PET-OMAD-S (machine-learned potential) run on GaAlPSb(11-20) surface (No. 160), film thickness 8.3 Å finished: E_surf = 0.55 J/m^2
DFT-PBE run on L21 MnAu2Al(110) surface, film thickness 6.8 Å finished: average nearest-neighbor distance ⟨dNN⟩ = 2.756 Å, slab thickness between the outermost nuclei = 4.721 Å, smallest interatomic separation = 2.739 Å
DFT-HSE06 run on Sr2TiMoO6 (No. 87), substitutional Fe on the Ti site (Fe(Ti)), sublattice concentration 1/4 (remark: doubtful) finished: M_tot per cell = 1.978 μ_B
DFT-PBE run on tetragonal zircon BVO(110) surface (No. 141), film thickness 5.2 Å finished: ionization potential (IP) = 7.74 eV
vdW-DF-cx run on PtSeTe (No. 156), neutral Se vacancy (V(Se)), 27-atom supercell, referenced to the pure elements (remark: doubtful: it includes the strain energy of another functional's geometry) finished: E_f = 2.05 eV
DFT-PBE run on Al5PAs4 (P1), neutral As interstitial, 30-atom cell finished: largest host-atom relaxation distance = 1.454 Å
DFT-PBEsol run on Ga5PAs4 (No. 8), neutral Ga vacancy (V(Ga)) (site 4 of 5), 30-atom supercell, referenced to the pure elements finished: E_f = 3.14 eV
rev-vdW-DF2 run on RhPbBi(010) surface (No. 46), film thickness 13.4 Å (remark: doubtful: it includes the strain energy of another functional's geometry) finished: E_surf = 0.59 J/m^2
r2SCAN+rVV10 run on HfZr4N5 (No. 12) finished: mean density of states in a window of roughly ±0.4 eV centred on EF = 0.314 states/eV per atom
r2SCAN+rVV10 run on Ti2N2ClBr (No. 25), nanosheet, 3-layer-thick film (remark: doubtful) finished: E_vac − E_CBM = 5.58 eV
DFT-r2SCAN run on Pb8TeSSe6 (No. 10) finished: formation energy per atom = -0.65 eV atom⁻¹
PET-MAD-S 1.6 (machine-learned potential) run on In2GaAsSb2 (No. 156) finished: formation energy per atom = -0.27 eV atom⁻¹
DFT-PBE run on wurtzite magnesium telluride(10-10) surface (No. 186), film thickness 12.0 Å finished: E_surf = 0.29 J/m^2
DFT-r2SCAN run on IrPtSi2(010) surface (No. 11), film thickness 7.1 Å (remark: doubtful: it includes the strain energy of another functional's geometry) finished: E_surf = 2.07 J/m^2
optB88-vdW run on InGaSSe (No. 156), nanosheet, 2-layer-thick film (remark: doubtful) finished: ionization potential (IP) = 5.90 eV
r2SCAN+rVV10 run on VSnTe4 (P2/m), neutral V vacancy, 24-atom cell finished: mean density of states in a window of roughly ±0.4 eV centred on EF = 0.617 states/eV per atom, spin polarization P close to the Fermi level = 6.85 %, M_tot per cell = 1.929 μ_B, maximum local spin moment = 1.806 μ_B
DFT-PBE run on HfWN2(11-20) surface (No. 187), film thickness 7.4 Å finished: mean density of states in a window of roughly ±0.2 eV centred on EF = 0.569 states/eV per atom
PET-OMAD-S (machine-learned potential) run on wurtzite copper(I) hydride finished: formation energy per atom = 0.08 eV atom⁻¹ [experiment: formation enthalpy = 5.1 kcal/mol (298 K)]
GLLB-SC run on β-gallium(III) oxide(100) surface, film thickness 11.9 Å finished: calculated lowest direct band-gap energy E_dir = 4.598 eV [experiment: bulk Ga2O3 (β, C2/m): smallest direct gap = 4.9 eV (ARPES)]
DFT-PBEsol run on CdMg3SeTeS2 (No. 25) finished: isotropic aggregate VS = 2.054 km s⁻¹, elastic-constant Debye temperature TD = 231.4 K
MACE-MPA-0 (machine-learned potential) run on DyAlO3 (R-3c) finished: formation energy per atom = -3.47 eV atom⁻¹ [experiment: DyAlO3 (perovskite, Pnma): formation enthalpy = -1794.6 kJ/mol (298 K)]
PBEsol+U run on hafnium titanate(100) surface (No. 119), film thickness 3.9 Å finished: E_surf = 0.87 J/m^2
PET-MAD-S 1.6 (machine-learned potential) run on Cu2NF (No. 115), neutral F vacancy (V(F)), 32-atom supercell, referenced to the pure elements finished: E_f = 3.78 eV
rev-vdW-DF2 run on Sn2BiSb3Te8 (No. 8) (remark: doubtful: the gap is so narrow that the bands may be crossed or inverted) finished: calculated lowest direct band-gap energy E_dir = 0.135 eV
DFT-PBE run on Sc5InN6(100) surface (No. 12), film thickness 4.8 Å finished: electron work function = 3.48 eV
MS2 run on cubic tantalum monocarbide(001) surface, film thickness 4.5 Å finished: electron work function = 3.27 eV [experiment: work function = 4.3 eV ((001) face, experiment quoted from Aizawa)]
DFT-PBE run on MgZnGe2O6 (No. 15) finished: average distance between Mg and its 6 nearest neighbours = 2.118 Å, average distance between Zn and its 6 nearest neighbours = 2.200 Å
PBE+D3(BJ) run on vanadium disulfide (No. 164) finished: mean density of states in a window of roughly ±0.2 eV centred on EF = 0.687 states/eV per atom, average band velocity magnitude at EF = 3.398 10⁵ m/s
PBE+D3(BJ) run on chalcopyrite copper gallium selenide, substitutional In on the Ga site (In(Ga)), sublattice concentration 1/8 finished: calculated E_gap (HOMO-LUMO) = 0.103 eV
DFT-HSE06 run on rutile titania(100) surface, film thickness 13.9 Å finished: ionization potential (IP) = 8.61 eV [experiment: TiO2 (P42/mnm): ionisation energy = 8 eV ((110) face)]
DFT-r2SCAN run on LiTiO2(100) surface (No. 141), film thickness 6.1 Å finished: E_surf = 1.11 J/m^2
DFT (LDA) run on wurtzite indium(III) nitride(10-10) surface (No. 186), film thickness 12.2 Å finished: ionization potential (IP) = 5.39 eV